Relaxed structures from a DFT study of Au on Zr's site in ZrSiO4 (I41/amd)

They can include metastable forms and reference structures, such as a clean host or a free molecule. Learned potentials proposed many of the starting structures, and made any amorphous part.

A periodic cell (AuO168Si42Zr41, charge -2, atomic moments summing to 1 μB), relaxed in r2SCAN with forces of up to 0.13 eV/Å left:
252
Lattice="-13.2452 0 5.988 -6.6226 -13.2452 0 3.3113 3.3113 14.9701" pbc="T T T"
O -4.465 -8.278 0.407
Si -3.312 -4.967 0.749
O -6.623 -10.44 1.09
O -6.622 -12.849 1.21
O -9.927 -12.814 1.816
O -3.295 -6.171 1.838
O -3.317 -3.741 1.817
Si -6.623 -11.583 2.23
Si -6.624 -4.974 2.23
Zr -3.31 -1.654 2.246
O -1.222 -1.667 2.674
O -5.397 -1.641 2.674
O -7.974 -8.279 2.938
O -5.273 -8.279 2.939
O -12.031 -11.605 3.319
O -7.839 -11.568 3.319
O -7.84 -4.987 3.319
O -5.407 -4.988 3.319
Zr -9.935 -11.579 3.74
Zr -9.936 -4.977 3.743
Zr -3.312 -4.974 3.739
Si -6.621 -1.653 3.74
Si -6.624 -8.279 3.788
O -10.014 -9.518 4.208
O -10.014 -7.038 4.209
O -3.234 -7.037 4.209
O -9.932 -2.879 4.165
O -3.313 -2.876 4.168
O -3.306 -0.434 4.167
O -13.231 -9.5 4.814
O -13.231 -7.054 4.815
O -6.62 -2.875 4.808
O -6.625 -0.437 4.818
O -0.001 -0.435 4.809
O -6.623 -9.5 4.887
O -6.623 -7.056 4.885
Zr -13.245 -11.586 5.238
Zr -6.624 -11.574 5.24
Si -9.96 -8.278 5.25
Zr -13.245 -4.966 5.24
Zr -6.627 -4.981 5.237
Si -9.932 -1.661 5.238
Si -3.31 -1.654 5.237
O -17.761 -11.607 5.649
O -15.33 -11.586 5.67
O -11.16 -11.607 5.671
O -8.716 -11.588 5.665
O -8.718 -4.964 5.667
O -4.53 -4.963 5.665
O -11.16 -4.946 5.675
O -2.083 -4.947 5.673
O -15.302 -8.277 6.277
O -11.164 -8.277 6.344
O -8.732 -8.278 6.319
O -4.517 -8.279 6.319
O -11.149 -1.664 6.312
O -8.713 -1.66 6.311
O -4.53 -1.655 6.31
O -2.089 -1.656 6.309
Si -16.556 -11.589 6.736
Si -9.936 -11.59 6.734
Zr -13.26 -8.277 6.746
Zr -6.627 -8.279 6.747
Si -9.937 -4.961 6.739
Si -3.309 -4.962 6.735
Zr -6.624 -1.656 6.728
Zr -13.245 -1.646 6.73
O -13.24 -10.374 7.162
O -6.625 -10.374 7.184
O -13.241 -6.182 7.166
O -6.633 -6.183 7.178
O -13.247 -3.744 7.161
O -6.632 -3.742 7.157
O -6.626 0.432 7.164
O 0.001 0.432 7.163
O -16.541 -10.385 7.825
O -9.935 -10.373 7.811
O -9.935 -6.18 7.814
O -3.31 -6.186 7.803
O -9.928 -3.745 7.815
O -3.315 -3.74 7.804
O -9.936 0.43 7.804
O -3.308 0.436 7.803
Si -13.246 -11.592 8.233
Zr -16.595 -8.278 8.25
Zr -9.944 -8.277 8.232
Zr -3.309 -8.282 8.234
Si -13.244 -4.961 8.233
Si -6.631 -4.957 8.234
Zr -9.936 -1.652 8.233
Zr -3.311 -1.652 8.234
Si 0 1.646 8.24
O -14.463 -8.279 8.653
O -12.025 -8.278 8.678
O -7.851 -8.274 8.663
O -5.405 -8.281 8.664
O -12.02 -1.668 8.663
O -7.844 -1.66 8.654
O -5.407 -1.655 8.654
O -1.215 -1.655 8.654
O -18.652 -11.57 9.307
O -14.461 -11.596 9.309
O -12.025 -11.589 9.304
O -14.458 -4.954 9.311
O -12.023 -4.964 9.306
O -7.846 -4.956 9.311
O -5.405 -4.956 9.29
O -1.221 1.642 9.31
O 1.22 1.648 9.31
Zr -16.557 -11.58 9.729
Zr -9.935 -11.588 9.728
Si -13.256 -8.279 9.734
Si -6.629 -8.281 9.732
Zr -9.931 -4.963 9.738
Zr -3.308 -4.966 9.72
Si -13.245 -1.655 9.727
Si -6.626 -1.653 9.728
Si 0.005 -1.655 9.728
O -3.312 -7.075 10.148
O -3.31 -2.858 10.147
O -3.313 -0.427 10.128
O -16.48 -9.519 10.197
O -9.93 -9.497 10.157
O -9.931 -7.056 10.159
O -9.93 -2.873 10.159
O -9.931 -0.435 10.152
O -13.251 -9.498 10.81
O -6.642 -9.507 10.794
O -13.252 -7.059 10.807
O -6.626 -7.06 10.801
O -13.241 -2.872 10.805
O -6.625 -2.871 10.8
O -6.636 -0.43 10.793
O 0.018 -0.431 10.794
Si -16.536 -8.278 11.237
Si -9.93 -8.278 11.229
Si -3.31 -8.3 11.219
Zr -13.243 -4.964 11.224
Zr -6.606 -4.964 11.229
Si -9.928 -1.651 11.228
Si -3.311 -1.635 11.219
Zr -6.626 1.652 11.227
Zr 0 1.651 11.233
O -11.151 -4.967 11.649
O -4.531 -4.967 11.581
O -2.087 -4.968 11.578
O -2.095 1.651 11.649
O 2.095 1.663 11.65
O -17.776 -11.599 11.654
O -15.332 -11.609 11.659
O -8.713 -4.967 11.659
O -4.532 1.654 11.65
O -4.551 -8.358 12.258
O -15.327 -8.278 12.328
O -11.152 -8.28 12.296
O -8.711 -8.275 12.301
O -8.712 -1.655 12.302
O -11.151 -1.65 12.296
O -4.551 -1.578 12.259
O -2.071 -1.576 12.259
Zr -13.24 -8.279 12.73
Zr -6.613 -8.277 12.727
Si -9.935 -4.968 12.728
Si -3.308 -4.967 12.677
Zr -13.24 -1.651 12.718
Zr -6.612 -1.656 12.725
Zr -0.008 -1.659 12.725
Si -9.933 1.646 12.723
Si -3.313 1.649 12.727
O -6.634 -10.373 13.146
O -13.232 -6.184 13.143
O -6.601 -6.182 13.149
O -6.602 -3.75 13.148
O -13.229 -3.744 13.143
O -6.631 0.44 13.146
O 0.011 0.439 13.146
O -13.243 -10.37 13.152
O -3.309 -6.318 13.527
O -3.309 -3.617 13.527
O -16.556 -10.378 13.791
O -9.934 -10.365 13.788
O -9.948 -6.192 13.793
O -9.948 -3.744 13.793
O -9.937 0.43 13.8
O -3.312 0.441 13.806
Zr -9.93 -8.28 14.222
Zr -3.31 -8.241 14.204
Si -13.231 -4.964 14.215
Si -6.617 -4.966 14.238
Zr -9.93 -1.662 14.223
Zr -3.311 -1.693 14.204
Si -6.623 1.654 14.222
Si 0 1.656 14.221
O -12.023 -8.276 14.643
O -5.417 -8.293 14.63
O -12.024 -1.656 14.64
O -5.418 -1.64 14.631
O -1.205 -1.639 14.631
O -14.458 -8.279 14.653
O -7.847 -8.274 14.651
O -7.848 -1.66 14.652
O -14.46 -4.965 15.268
O -12.021 -4.967 15.294
O -7.884 -4.966 15.257
O -7.844 1.654 15.292
O -5.405 1.657 15.293
O -1.218 1.66 15.293
O 1.218 1.653 15.294
O -5.474 -4.966 15.377
Si -13.237 -8.281 15.722
Si -6.621 -8.277 15.719
Zr -9.926 -4.969 15.732
Au -3.313 -4.967 15.717
Si -6.622 -1.656 15.719
Zr -3.312 1.645 15.713
Zr -9.933 1.65 15.717
O -16.555 -9.509 16.116
O -9.938 -9.5 16.14
O -9.941 -7.064 16.145
O -9.941 -2.872 16.144
O -3.312 -2.806 16.061
O -9.938 -0.437 16.145
O -3.311 -0.397 16.18
O -13.225 -9.506 16.784
O -13.239 -7.061 16.79
O -6.64 -7.072 16.806
O -13.243 -2.874 16.786
O -6.639 -2.86 16.807
O -6.619 -0.43 16.786
Si -9.938 -8.284 17.216
Zr -13.253 -4.967 17.213
Zr -6.588 -4.966 17.234
Si -9.938 -1.655 17.219
Zr -6.618 1.654 17.218
O -8.721 -4.967 17.63
O -8.713 1.657 17.638
O -4.532 1.665 17.643
O -11.158 -4.967 17.654
O -15.315 -8.358 18.247
O -11.156 -8.279 18.291
O -11.158 -1.659 18.289
O -8.72 -1.644 18.29
Zr -13.252 -8.279 18.715
Si -9.927 -4.966 18.714
Si -9.932 1.661 18.715
O -13.269 -6.184 19.137
O -13.27 -3.751 19.136
O -6.614 2.869 19.136
O -9.937 0.434 19.778
O -9.931 2.871 19.793
Si -13.254 -4.967 20.225
O -12.02 -1.66 20.639

A periodic cell (AuO168Si42Zr41, atomic moments summing to 0.9 μB), relaxed in r2SCAN with forces of up to 0.14 eV/Å left:
252
Lattice="-13.2452 0 5.988 -6.6226 -13.2452 0 3.3113 3.3113 14.9701" pbc="T T T"
O -4.524 -8.278 0.401
Si -3.316 -4.971 0.744
O -6.622 -10.29 1.138
O -6.621 -12.712 1.17
O -9.925 -12.806 1.82
O -3.301 -6.184 1.828
O -3.318 -3.75 1.819
Zr -3.31 -1.656 2.241
Si -6.622 -11.517 2.258
Si -6.623 -5.039 2.258
O -5.403 -1.679 2.663
O -1.216 -1.627 2.661
O -7.892 -8.28 2.832
O -5.355 -8.279 2.833
O -12.029 -11.596 3.316
O -7.842 -11.526 3.323
O -5.403 -11.523 3.324
O -7.841 -5.031 3.325
O -5.403 -5.03 3.324
Zr -9.94 -11.59 3.742
Zr -9.94 -4.966 3.744
Zr -3.304 -4.965 3.742
Si -6.622 -1.666 3.736
Si -6.624 -8.279 3.863
O -9.955 -9.496 4.175
O -9.956 -7.058 4.175
O -3.289 -7.059 4.174
O -9.931 -2.878 4.169
O -3.308 -2.873 4.161
O -3.312 -0.435 4.162
O -13.253 -9.495 4.813
O -13.253 -7.057 4.813
O -6.622 -2.885 4.808
O -6.624 -0.443 4.805
O 0.002 -0.423 4.808
O -6.624 -9.505 4.892
O -6.623 -7.052 4.89
Zr -13.249 -11.59 5.233
Si -9.941 -8.276 5.248
Zr -13.25 -4.953 5.24
Si -9.931 -1.654 5.236
Si -3.309 -1.654 5.236
Zr -6.621 -11.6 5.264
Zr -6.622 -4.956 5.264
O -17.774 -11.583 5.654
O -15.335 -11.588 5.663
O -11.156 -11.584 5.661
O -8.716 -11.588 5.663
O -11.156 -4.964 5.666
O -8.717 -4.964 5.667
O -4.528 -4.963 5.664
O -2.089 -4.964 5.661
O -15.358 -8.276 6.299
O -11.159 -8.274 6.318
O -8.717 -8.276 6.318
O -4.529 -8.281 6.316
O -8.712 -1.654 6.309
O -4.532 -1.655 6.304
O -2.088 -1.652 6.304
O -11.151 -1.645 6.309
Si -16.56 -11.584 6.731
Si -9.937 -11.585 6.734
Zr -13.245 -8.269 6.724
Si -9.937 -4.963 6.739
Si -3.307 -4.966 6.737
Zr -13.243 -1.616 6.733
Zr -6.621 -1.649 6.734
Zr -6.621 -8.277 6.797
O -13.246 -10.361 7.156
O -6.624 -10.379 7.187
O -13.245 -6.173 7.157
O -6.629 -6.177 7.182
O -13.244 -3.724 7.16
O -6.63 -3.739 7.161
O -6.623 0.444 7.154
O 0.002 0.43 7.165
O -16.546 -10.369 7.812
O -9.932 -10.365 7.807
O -9.933 -6.183 7.812
O -3.311 -6.189 7.804
O -9.937 -3.742 7.808
O -3.308 -3.743 7.803
O -9.941 0.443 7.807
O -3.313 0.439 7.8
Si -13.244 -11.582 8.229
Zr -16.505 -8.278 8.236
Zr -9.936 -8.275 8.239
Zr -3.3 -8.28 8.232
Si -6.628 -4.952 8.243
Si -13.242 -4.949 8.227
Zr -9.932 -1.65 8.229
Zr -3.31 -1.655 8.226
Si 0.001 1.642 8.248
O -14.446 -8.275 8.647
O -12.027 -1.624 8.647
O -12.019 -8.273 8.655
O -7.842 -8.275 8.672
O -5.404 -8.281 8.672
O -1.213 -1.657 8.651
O -7.843 -1.65 8.652
O -5.407 -1.65 8.65
O -14.463 -11.583 9.301
O -12.025 -11.583 9.301
O -14.461 -4.958 9.302
O -12.023 -4.957 9.302
O -7.846 -4.952 9.313
O -5.404 -4.954 9.3
O -1.221 1.642 9.314
O 1.222 1.642 9.315
Zr -16.55 -11.588 9.729
Zr -9.934 -11.588 9.728
Si -13.231 -8.276 9.731
Si -6.623 -8.28 9.748
Zr -9.93 -4.962 9.735
Zr -3.311 -4.966 9.729
Si -6.624 -1.65 9.727
Si 0.005 -1.658 9.728
Si -13.243 -1.642 9.723
O -3.308 -7.074 10.143
O -9.937 -2.869 10.15
O -3.31 -2.861 10.141
O -3.313 -0.427 10.126
O -16.535 -9.497 10.161
O -9.93 -9.496 10.155
O -9.93 -7.057 10.159
O -9.934 -0.432 10.153
O -13.242 -9.496 10.8
O -6.634 -9.507 10.806
O -13.241 -7.055 10.797
O -6.626 -7.058 10.812
O -13.241 -2.865 10.79
O -6.626 -2.867 10.802
O -6.635 -0.427 10.793
O 0.015 -0.437 10.798
Si -16.548 -8.278 11.237
Si -9.928 -8.279 11.23
Si -3.309 -8.298 11.211
Zr -13.241 -4.963 11.219
Zr -6.601 -4.961 11.23
Si -9.932 -1.653 11.226
Si -3.311 -1.638 11.209
Zr 0.001 1.649 11.236
Zr -6.619 1.654 11.225
O -15.335 -11.592 11.648
O -11.148 -4.966 11.649
O -4.53 -4.968 11.604
O -2.093 -4.968 11.6
O -17.774 -11.596 11.654
O -8.706 -4.966 11.657
O -4.529 1.649 11.652
O -2.092 1.647 11.655
O 2.096 1.662 11.655
O -15.329 -8.28 12.306
O -11.149 -8.283 12.299
O -8.71 -8.282 12.304
O -4.541 -8.339 12.267
O -11.153 -1.654 12.296
O -8.713 -1.659 12.299
O -4.543 -1.597 12.265
O -2.08 -1.597 12.265
Zr -13.238 -8.278 12.725
Zr -6.614 -8.278 12.731
Si -9.927 -4.971 12.723
Si -3.311 -4.968 12.702
Zr -13.243 -1.662 12.722
Zr -6.616 -1.657 12.722
Zr -0.007 -1.66 12.723
Si -3.311 1.641 12.73
Si -9.93 1.65 12.724
O -13.24 -10.372 13.149
O -13.236 -6.187 13.138
O -13.236 -3.749 13.136
O -6.628 0.435 13.144
O -6.628 -10.372 13.153
O -6.588 -6.185 13.156
O -6.589 -3.749 13.153
O 0.009 0.433 13.151
O -3.308 -6.277 13.617
O -3.309 -3.66 13.618
O -16.555 -10.374 13.792
O -9.933 -10.383 13.802
O -9.931 -6.191 13.796
O -9.932 -3.752 13.798
O -9.929 0.43 13.797
O -3.311 0.428 13.81
Zr -9.928 -8.291 14.222
Zr -3.308 -8.219 14.166
Si -13.239 -4.969 14.211
Si -6.577 -4.966 14.23
Zr -9.929 -1.66 14.221
Zr -3.311 -1.716 14.166
Si -6.621 1.65 14.219
Si 0.001 1.653 14.222
O -14.455 -8.281 14.644
O -12.019 -8.279 14.641
O -7.84 -8.279 14.649
O -5.4 -8.27 14.641
O -12.022 -1.662 14.641
O -7.841 -1.66 14.647
O -5.402 -1.665 14.638
O -1.22 -1.665 14.638
O -14.461 -4.967 15.274
O -12.022 -4.97 15.286
O -7.826 -4.968 15.285
O -7.838 1.649 15.294
O -5.401 1.641 15.292
O -1.218 1.645 15.296
O 1.221 1.663 15.296
O -5.415 -4.966 15.374
Si -13.236 -8.282 15.717
Si -6.617 -8.275 15.716
Zr -9.945 -4.975 15.708
Si -6.617 -1.661 15.715
Zr -9.932 1.648 15.717
Zr -3.311 1.616 15.715
O -16.551 -9.51 16.117
O -9.933 -9.52 16.142
O -9.933 -7.071 16.14
Au -3.312 -4.966 16.054
O -3.312 -2.954 16.109
O -9.933 -2.884 16.145
O -3.311 -0.533 16.14
O -9.932 -0.444 16.142
O -13.225 -9.507 16.782
O -13.238 -7.064 16.79
O -6.633 -7.061 16.8
O -13.24 -2.876 16.788
O -6.634 -2.875 16.799
O -6.613 -0.443 16.793
Si -9.936 -8.295 17.21
Zr -13.271 -4.969 17.207
Zr -6.68 -4.966 17.219
Si -9.936 -1.662 17.216
Zr -6.622 1.652 17.213
O -11.172 -4.97 17.638
O -8.739 -4.97 17.632
O -4.526 1.626 17.63
O -8.711 1.657 17.642
O -15.322 -8.339 18.253
O -11.153 -8.283 18.286
O -11.154 -1.657 18.29
O -8.717 -1.655 18.291
Zr -13.25 -8.278 18.71
Si -9.959 -4.965 18.71
Si -9.931 1.668 18.718
O -13.282 -6.186 19.139
O -13.283 -3.75 19.138
O -6.61 2.872 19.13
O -9.933 0.447 19.79
O -9.93 2.882 19.798
Si -13.296 -4.967 20.213
O -12.025 -1.656 20.635

A periodic cell (AuO168Si42Zr41, charge +2, atomic moments summing to 0.9 μB), relaxed in r2SCAN:
252
Lattice="-13.2452 0 5.988 -6.6226 -13.2452 0 3.3113 3.3113 14.9701" pbc="T T T"
Si -3.317 -4.986 0.743
O -6.63 -12.738 1.173
O -6.701 -10.317 1.161
O -9.943 -12.801 1.824
O -3.371 -6.213 1.823
O -3.309 -3.764 1.815
Si -6.643 -5.038 2.249
Zr -3.309 -1.654 2.235
Si -6.648 -11.549 2.272
O -5.429 -8.283 2.663
O -5.406 -1.672 2.663
O -1.216 -1.634 2.653
O -7.959 -8.279 2.973
O -12.041 -11.573 3.322
O -7.856 -11.546 3.345
O -5.418 -11.543 3.323
O -7.846 -5.026 3.328
O -5.413 -5.03 3.301
Zr -9.942 -4.958 3.748
Zr -3.316 -4.944 3.736
Si -6.622 -1.664 3.741
Zr -9.953 -11.591 3.751
Si -6.589 -8.279 3.867
O -9.999 -9.496 4.189
O -9.992 -7.054 4.186
O -3.31 -7.066 4.193
O -9.929 -2.875 4.167
O -3.314 -2.871 4.152
O -3.32 -0.432 4.156
O -13.313 -9.483 4.829
O -13.319 -7.074 4.817
O -6.618 -2.884 4.812
O -6.629 -0.439 4.807
O 0.006 -0.429 4.802
O -6.535 -9.507 4.882
O -6.534 -7.048 4.88
Zr -13.268 -11.6 5.237
Zr -13.25 -4.955 5.231
Si -3.313 -1.651 5.228
Si -9.929 -1.648 5.235
Zr -6.629 -11.604 5.269
Si -9.949 -8.274 5.256
Zr -6.619 -4.949 5.264
O -4.522 -4.956 5.649
O -2.083 -4.968 5.644
O -17.8 -11.552 5.655
O -11.174 -11.583 5.67
O -8.728 -11.581 5.667
O -15.362 -11.549 5.665
O -11.161 -4.967 5.669
O -8.713 -4.972 5.666
O -15.713 -8.252 6.347
O -11.175 -8.27 6.324
O -8.712 -8.273 6.306
O -4.516 -8.28 6.349
O -4.531 -1.652 6.301
O -2.089 -1.652 6.291
O -11.15 -1.644 6.308
O -8.71 -1.648 6.312
Si -9.949 -11.581 6.739
Si -16.586 -11.547 6.734
Zr -13.224 -8.277 6.709
Si -9.935 -4.964 6.737
Si -3.299 -4.966 6.719
Zr -13.241 -1.643 6.73
Zr -6.618 -1.647 6.739
Zr -6.608 -8.276 6.803
O -13.264 -6.199 7.148
O -6.635 -10.37 7.182
O -13.278 -10.349 7.159
O -6.607 -6.175 7.185
O -13.252 -3.746 7.15
O -6.609 -3.74 7.169
O 0.003 0.44 7.154
O -6.634 0.451 7.154
O -9.94 -10.36 7.81
O -16.639 -10.312 7.805
O -9.929 -6.185 7.809
O -3.306 -6.185 7.796
O -9.928 -3.742 7.805
O -3.304 -3.745 7.788
O -3.321 0.444 7.809
O -9.946 0.475 7.808
Si -13.259 -11.576 8.23
Zr -9.92 -8.276 8.249
Zr -3.295 -8.288 8.247
Si -13.249 -4.97 8.218
Zr -9.926 -1.645 8.221
Zr -3.302 -1.647 8.213
Si -0.003 1.649 8.242
Si -6.608 -4.953 8.251
Zr -16.451 -8.267 8.357
O -14.436 -8.279 8.638
O -12.016 -8.282 8.638
O -12.024 -1.633 8.638
O -1.211 -1.62 8.621
O -7.835 -8.26 8.672
O -5.4 -8.283 8.673
O -5.395 -1.661 8.651
O -7.833 -1.642 8.659
O -14.483 -11.57 9.297
O -12.037 -11.579 9.3
O -14.475 -4.989 9.284
O -12.027 -4.971 9.287
O -7.827 -4.954 9.319
O -5.387 -4.955 9.329
O -1.224 1.645 9.311
O 1.221 1.655 9.305
Zr -16.569 -11.608 9.735
Si -13.208 -8.282 9.729
Si -6.616 -8.268 9.749
Zr -9.921 -4.96 9.722
Zr -3.29 -4.964 9.683
Si -6.61 -1.653 9.728
Si -13.241 -1.646 9.713
Si 0.008 -1.631 9.691
Zr -3.315 1.652 9.728
O -9.923 -2.87 10.14
O -3.25 -2.877 10.127
O -9.929 -0.435 10.144
O -16.549 -9.488 10.181
O -9.927 -9.498 10.153
O -9.925 -7.057 10.152
O -3.35 -7.067 10.157
O -3.341 -0.441 10.153
O -13.24 -9.5 10.794
O -6.64 -9.495 10.804
O -13.236 -7.061 10.784
O -6.598 -7.047 10.816
O -13.242 -2.872 10.772
O -6.612 -2.869 10.808
O -6.592 -0.437 10.806
O 0.018 -0.423 10.781
Si -9.921 -8.278 11.225
Si -3.318 -8.309 11.21
Zr -13.232 -4.964 11.196
Zr -6.593 -4.955 11.239
Si -9.923 -1.657 11.217
Si -3.289 -1.669 11.207
Zr -6.621 1.652 11.225
Zr 0.004 1.668 11.224
Si -16.546 -8.278 11.272
O -2.039 -5.106 11.519
O -17.772 -11.601 11.648
O -15.333 -11.599 11.644
O -11.131 -4.964 11.632
O -8.682 -4.965 11.65
O 2.096 1.654 11.646
O -4.466 -4.819 11.702
O -2.089 1.649 11.652
O -4.529 1.655 11.653
O -4.545 -8.369 12.27
O -15.317 -8.277 12.313
O -11.143 -8.283 12.293
O -8.706 -8.275 12.3
O -4.478 -1.757 12.327
O -11.142 -1.656 12.284
O -8.7 -1.656 12.29
O -2.07 -1.606 12.278
Si -3.197 -5.138 12.637
Zr -13.227 -8.286 12.723
Zr -6.618 -8.285 12.731
Si -9.912 -4.966 12.707
Zr -13.237 -1.652 12.699
Zr -6.617 -1.658 12.721
Zr 0.026 -1.613 12.672
Si -9.927 1.648 12.72
Si -3.307 1.666 12.719
O -13.24 -10.38 13.143
O -13.218 -6.19 13.105
O -13.221 -3.742 13.104
O -6.602 0.424 13.146
O 0.01 0.443 13.145
O -6.635 -10.368 13.15
O -6.559 -6.184 13.151
O -6.588 -3.748 13.163
O -3.365 -6.331 13.639
O -2.654 -3.861 13.686
O -16.549 -10.376 13.787
O -9.926 -10.377 13.807
O -9.914 -6.185 13.783
O -9.909 -3.751 13.785
O -9.923 0.43 13.792
O -3.311 0.436 13.799
Zr -9.925 -8.281 14.214
Zr -3.331 -8.298 14.181
Si -13.221 -4.965 14.161
Si -6.571 -4.974 14.22
Zr -9.923 -1.656 14.207
Zr -3.282 -1.589 14.187
Si -6.612 1.646 14.217
Si 0 1.66 14.22
O -14.452 -8.276 14.643
O -12.014 -8.291 14.629
O -5.412 -8.286 14.641
O -1.709 -4.503 14.642
O -7.82 -1.668 14.637
O -5.377 -1.68 14.634
O -1.22 -1.665 14.63
O -12.014 -1.641 14.614
O -7.844 -8.263 14.651
O -14.444 -4.964 15.219
O -12.002 -4.968 15.237
O -7.792 -4.98 15.296
O -7.831 1.643 15.29
O -5.39 1.64 15.289
O -1.223 1.641 15.293
O 1.219 1.664 15.293
O -5.38 -4.951 15.356
Si -13.228 -8.294 15.708
Si -6.624 -8.269 15.723
Zr -9.924 -4.974 15.68
Si -6.601 -1.672 15.713
Zr -9.929 1.643 15.708
Zr -3.311 1.659 15.735
O -16.543 -9.512 16.112
O -9.935 -9.505 16.148
O -9.932 -7.061 16.131
Au -3.496 -4.994 16.115
O -3.407 -2.952 16.09
O -9.925 -2.89 16.132
O -3.304 -0.523 16.126
O -9.914 -0.449 16.128
O -13.251 -2.863 16.722
O -13.228 -9.512 16.78
O -13.213 -7.069 16.768
O -6.616 -7.046 16.8
O -6.616 -2.892 16.794
O -6.602 -0.453 16.788
Zr -13.215 -4.965 17.098
Si -9.943 -8.276 17.212
Si -9.919 -1.665 17.2
Zr -6.625 1.648 17.21
Zr -6.722 -4.967 17.257
O -11.159 -4.998 17.59
O -8.75 -4.969 17.646
O -8.71 1.644 17.635
O -4.525 1.631 17.632
O -15.331 -8.33 18.251
O -11.163 -8.274 18.287
O -8.712 -1.675 18.287
O -11.142 -1.643 18.268
Zr -13.258 -8.28 18.696
Si -9.986 -4.973 18.702
Si -9.931 1.646 18.706
O -13.142 -3.703 18.978
O -13.327 -6.163 19.089
O -6.616 2.881 19.132
O -9.936 0.429 19.783
O -9.928 2.857 19.791
Si -13.359 -4.874 20.036
O -12.031 -1.678 20.627

A periodic cell (AuO64Si16Zr15, charge +3), relaxed in HSE06 with forces of up to 0.27 eV/Å left:
96
Lattice="6.6226 -6.6226 5.988 6.6226 6.6226 5.988 -6.6226 -6.6226 5.988" pbc="T T T"
O -1.204 -1.67 2.66
O 1.226 -1.651 2.677
Si 0 -1.66 3.738
Zr 3.304 1.636 3.758
O 3.398 -2.861 4.156
O 3.371 -0.441 4.174
O -0.016 -2.855 4.845
O -0.023 -0.465 4.837
Si 3.424 -1.659 5.231
Zr -0.009 -4.952 5.262
O 4.524 -4.965 5.645
O -4.547 -4.937 5.667
O -2.111 -4.936 5.675
O 2.091 -4.908 5.654
O 2.111 1.635 5.668
O 4.554 1.627 5.653
O 2.195 -1.669 6.316
O 4.644 -1.621 6.362
Si 3.314 -4.941 6.726
Zr 0.104 -1.667 6.688
Si 3.337 1.636 6.739
Si -3.333 -4.934 6.751
Zr 6.654 4.998 6.769
O 6.623 2.793 7.146
O 0.041 -6.168 7.151
O 6.619 -6.089 7.167
O -0.035 -3.723 7.167
O 6.61 -3.636 7.17
Au 6.51 -1.642 7.175
O 6.521 0.358 7.156
O -3.319 -6.157 7.831
O 3.307 -6.16 7.794
O -3.363 -3.711 7.838
O 3.344 -3.719 7.811
O 3.34 0.413 7.818
O 3.352 2.855 7.812
Zr -3.291 -8.27 8.235
Zr 3.336 -8.279 8.17
Si 0.01 -4.959 8.228
Si 6.621 -4.906 8.269
Zr 3.248 -1.645 8.276
Si 6.595 1.622 8.267
O 1.244 -8.423 8.553
O -1.145 -1.654 8.625
O 1.239 -1.667 8.642
O 7.858 -1.648 8.624
O -1.177 -8.155 8.67
O 5.437 -1.717 8.781
O -1.184 -5.019 9.338
O 1.224 -4.901 9.305
O 5.411 -4.913 9.338
O 7.836 -4.935 9.336
O 5.392 1.636 9.342
O 7.819 1.622 9.318
Si 0.058 -8.487 9.633
Zr 3.323 -4.932 9.715
Si 0.046 -1.65 9.741
Zr 3.284 1.652 9.738
Zr 9.93 1.673 9.731
Si 6.719 -1.669 9.857
O 3.152 -9.483 10.134
O 3.259 -7.03 10.061
O 9.988 -2.868 10.178
O 3.33 -2.849 10.16
O 3.329 -0.444 10.161
O 9.951 -0.448 10.17
O -0.111 -9.685 10.615
O 0.526 -7.206 10.717
O 0.018 -2.864 10.815
O 0.033 -0.467 10.83
O 6.679 -0.432 10.833
O 6.71 -2.888 10.857
Si 3.115 -8.22 11.096
Zr -0.02 -11.618 11.179
Zr 0.014 -4.871 11.192
Zr 6.616 -4.996 11.26
Si 9.976 -1.653 11.256
Si 3.33 -1.646 11.256
O 1.335 -7.873 11.691
O 2.076 -4.977 11.651
O 4.51 -5.005 11.654
O 2.108 -1.653 12.323
O 4.554 -1.651 12.32
O 8.748 -1.65 12.295
O 11.196 -1.648 12.313
O 4.07 -8.262 12.354
Si 3.295 -4.988 12.737
Zr 6.644 -1.658 12.755
O 6.632 -6.241 13.116
O 6.574 -3.791 13.159
O 3.221 -6.218 13.81
O 3.319 -3.763 13.812
Si 6.606 -5.031 14.21
Zr 3.488 -8.268 14.361
O 5.377 -5.12 15.261
O 7.836 -5.056 15.267
